Simulation summary

At the DFT (PBEsol) level, MnPd (P4/mmm, #123) shows a net magnetic moment of 0.00 μB/atom. At the DFT (PBEsol) level, ordered PbHf0.5Ti0.5O3 (Pmm2, #25) (-1% equibiaxial strain in (001)) shows an energy relative to the unstrained cell of 1.708 meV/atom and a mean in-plane stress, positive in tension of -1.953 GPa. According to DFT (PBEsol), sinoite (disilicon dinitride oxide) (+2% equibiaxial strain in (001)) has a volume of 12.4 Å³/atom. As measured, unstrained Si2N2O (Cmc21) has a volume of 11.81 Å³/atom (diffraction). At the WC level, ordered Hf0.8Zr0.2O2 (C2/m, #12) (under an applied pressure of 10 GPa) shows a computed smallest direct gap of 3.702 eV. According to PBE+U, VFeAgF6 (P4_2nm, #102) has a largest spin moment on one atom of 3.790 μB. According to DFT (PBEsol), AlIn2ScO6 (R3, #146) has a volume of 11.3 Å³/atom. According to WC, Zn5CuO6 (P3m1, #156) has a net magnetic moment of 0.00 μB/atom. At the DFT (PBE) level, PdSeS (Pca2_1, #29) (-1% equibiaxial strain in (001)) shows a density of states within about 0.4 eV of the Fermi level of 0.152 states/eV per atom. According to MACE-MPA-0 (machine-learned potential), scandium phosphide (ScP) (P6_3/mmc, #194) has a formation energy of -1.27 eV/atom. As measured, ScP (Fm-3m) has a formation enthalpy of -343 kJ/mol (298 K, Knudsen effusion at 1767-2209 K). According to PBE+D3(BJ), ordered AlP0.25Sb0.75 (P-4m2, #115) (shear strain of +3% between the [001] and [110] directions) has a computed band gap of 0.74 eV. According to DFT (PBEsol), MgCdBaTeO6 (F-43m, #216) has a density of 6.582 g/cm³, a mean distance to the nearest neighbour of 2.115 Å, a lattice constant a of 7.949 Å and a mean distance from the Cd site to its 12 nearest neighbours of 2.811 Å. At the HSE06 hybrid DFT level, cesium sodium yttrium chloride (Cs2NaYCl6) (Fm-3m, #225) (at the lattice parameters of Cs2NaLaCl6) shows a computed band gap of 6.63 eV. At the DFT (PBE) level, ordered Si0.5Ge0.5 (P-3m1, #164) (+2.4% equibiaxial strain in (11-20)) shows a lowest optical phonon at the zone centre (negative if imaginary) of 82.86 cm⁻¹. According to GW (G0W0@PBE), strontium hafnate (SrHfO3) (R3m, #160) has a computed band gap of 5.50 eV. When SrHfO3 (cubic perovskite, Pm-3m) is measured, the band gap is 6.1 eV. According to PBE+U, Zn2BiVO6 (P-1) has a net magnetic moment of 0.00 μB/atom. According to PBE+D3(BJ), Ta3SeI7 (P6_3mc, #186) (under an applied pressure of 4 GPa) has a computed band gap of 0.55 eV. According to SevenNet-0 (machine-learned potential), NiAlCo (P3m1, #156) has a bulk modulus of 162 GPa. At the DFT (PBE) level, ordered Hf0.75Zr0.25O2 (Pmm2, #25) (uniaxial strain ε = +3% along [010]) shows a volume of 11.4 Å³/atom. According to HSE06@PBE, WMo3S4Se4 (Pm) (-3% biaxial strain in the (001) plane, other dimensions held) has a computed band gap of 1.22 eV. According to EAM (force field), Al2Co (P-3m1, #164) (remark: doubtful: it relaxed to a cell whose proportions differ from the given one's by over 8%) has a shear modulus (Hill average) of 43.67 GPa, a Young's modulus (Hill average) of 113.3 GPa, an elastic constant C11 of 156.2 GPa, an elastic constant C12 of 65.01 GPa, an elastic constant C13 of 57.61 GPa and an elastic constant C33 of 168.6 GPa. At the optB88-vdW level, ReMo3S8 (Pmm2, #25) (uniaxial strain ε = +0.5% along [100]) shows a computed band gap of 0.00 eV. According to AM05, cubic strontium titanium oxide (Pm-3m, #221) (-0.75% equibiaxial strain in (001)) (remark: doubtful) has a hole mass (harmonic mean over directions) of 1.159 m_e. At the MACE-MPA-0 (machine-learned potential) level, delafossite CuLaO2 (+0.75% equibiaxial strain in (0001)) shows a volume of 18.6 Å³/atom. As measured, unstrained CuLaO2 (R-3m) has a volume of 18.10 Å³/atom (diffraction). According to GFN1-xTB (tight binding), In3P2As (Cm, #8) has a lowest optical phonon at the zone centre (negative if imaginary) of 31.29 cm⁻¹.